Computed values

crystal & symmetry & case & functional & mean atomic volume [A^3/atom] & measured \\
\hline
SrNbO₃ & Pm3̄m & - & PBEsol & 13 & SrNbO3 (Pnma): volume 13.07 Å³/atom (diffraction) \\
Mo₂RuCo & P3m1 & - & MACE-MPA-0 (machine-learned potential) & 14 & - \\
elpasolite Cs2LiLaCl6 & Fm-3m & - & PBEsol & 30 & - \\
SrTiO₃ & P4mm & ε_biax = +0.8% in the (001) plane & r2SCAN & 12 & unstrained SrTiO3 (Pm-3m): volume 11.85 Å³/atom (diffraction) \\
Sr3ZrMoO7 & I4mm & - & MACE-MPA-0 (machine-learned potential) & 15 & - \\
ordered Hf₀.₇₅Zr₀.₂₅O₂ & P4̄3m & - & r2SCAN & 11 & - \\
TaNb₅C₆ & P6̄m2 & - & PBEsol & 11 & - \\
Zr₂Nb₃N₅ & R3̄m & under an applied pressure of 4.5 GPa & PET-MAD-S 1.6 (machine-learned potential) & 11 & - \\
LaZrAl8 & C2/m & - & PBEsol & 19 & - \\
NaScRu₂O₆ & I4̄2m & - & r2SCAN & 11 & - \\
NbWGeSi₃ & Cm & under an applied pressure of 8 GPa & PBE & 14 & - \\
GeSi₂O₆ & C222 & - & MACE-MPA-0 (machine-learned potential) & 15 & - \\
Zn₄S₂SeTe & P1 & ordered P1 structure with 58% unlike-atom pairs & Stillinger-Weber (force field) & 23 & - \\
Li₄Co₄PAs₃ & Amm2 & - & PBEsol & 13 & - \\
cubic BAs & - & - & r2SCAN+rVV10 & 14 & volume 13.63 Å³/atom (diffraction) \\
Ru₂CoPtSi₈ & R3̄m & - & PBE & 15 & - \\
ordered Mo₀.₅W₀.₅Te₂ & C2/m & - & rev-vdW-DF2 & 25 & - \\
Si4Ge3Sn & Pm & +2% biaxial strain in the (001) plane & PET-OMat-S (machine-learned potential) & 24 & - \\
WPtS₄ & R3m & - & PBE+D3(BJ) & 18 & - \\
rock-salt LaN & Fm3̄m & - & AM05 & 18 & volume 18.62 Å³/atom (diffraction) \\
Mg₄GeSiO₈ & P3m1 & - & PBEsol+D3(BJ) & 10 & - \\
ordered Ga₀.₈Al₀.₂N & I4̄ & - & PBEsol & 11 & - \\
Si2GeSn & Cm & -1% uniaxial strain along [100] & PBEsol & 24 & - \\
ScGaN2 & R-3m & -0.5% biaxial strain in the (0001) plane & PET-OMat-S (machine-learned potential) & 11 & - \\